First-principles data

| Formula | Symmetry | Method | Calculated band gap [eV] | measured |
|---|---|---|---|---|
| ferruccite (NaBF4) | Cmcm | HSE06 | 10.5 | - |
| ordered W0.5Mo0.5Se2 | Cmm2 | HSE06 | 1.5 | W0.5Mo0.5Se2 (monolayer, P63/mmc): optical gap 1.63 eV (monolayer, 12 K, photoluminescence) |
| Mn2O3 | R-3 | HSE06 | 2.3 | Mn2O3 (ζ, perovskite, P-1): band gap 0.45 eV (direct) |
| Mn4O7F | P21 | HSE06 | 0.3 | - |
| HfMo | Imma | r²SCAN | 0.0 | - |
| CsCrTeO6 | P312 | HSE06 | 2.7 | - |
| Sc2TiVO6 | R3 | HSE06 | 1.9 | - |
| MgMo2O5 | Cmcm | HSE06 | 1.9 | - |
| TlRuF5 | C2/c | HSE06 | 2.4 | - |
| Ruddlesden-Popper Rb3Cd2Cl7 | - | HSE06 | 3.9 | - |
| K2Li2PuS4 | C2/m | r²SCAN | 1.0 | - |
| BaMgCu | I4/mmm | r²SCAN | 0.0 | - |
| Li2MnF5 | C2/c | HSE06 | 4.2 | - |
| CaLaCuFeO6 | Pc | r2SCAN+U | 0.0 | - |
| BaAuSe2 | P4mm | r2SCAN+rVV10 | 0.0 | - |
| LaCo2SbN | Cmcm | r²SCAN | 0.0 | - |
| Sr3Ag2Br8 | C2/m | HSE06 | 4.1 | - |
| CaCd3Cl8 | R-3m | r2SCAN+rVV10 | 4.2 | - |
| K2Cu(SeO3)2 | C2/m | r2SCAN+U | 2.5 | - |
| BiGaTeO6 | P312 | GW (G₀W₀@r2SCAN) | 4.2 | band gap 3.49 eV (298 K, UV-vis diffuse reflectance) |
| Ti2I2BrCl | Pmn21 | r2SCAN+U+rVV10 | 2.1 | - |
| Bi2MnPtO8 | Cmmm | r²SCAN | 0.0 | - |
| Rb3PuBr6 | P21/c | HSE06 | 3.6 | - |
| Sn4Se3S | P2/c | HSE06 | 0.0 | Sn4Se3S (alloy, Pnma): band gap 0.94 eV (300 K) |
| BaEu(CN2)Br2 | Cm | r²SCAN | 1.2 | - |
| K2Ce(PO4)2 | I41/amd | HSE06 | 3.2 | K2Ce(PO4)2 (P21/c): band gap 2.46 eV (optical absorption) |
| Na3Y3TeS8 | R-3m | HSE06 | 2.5 | - |
| CrFeNi2 | I-4m2 | r²SCAN | 0.0 | - |
| BiCuO2 | P63/mmc | HSE06 | 1.5 | - |
| Sr2PbF8 | Cm | HSE06 | 4.3 | - |
| CaBiVO5 | Pbca | HSE06 | 4.6 | - |
| Li2GaAlO4 | Pmn21 | r²SCAN | 4.6 | - |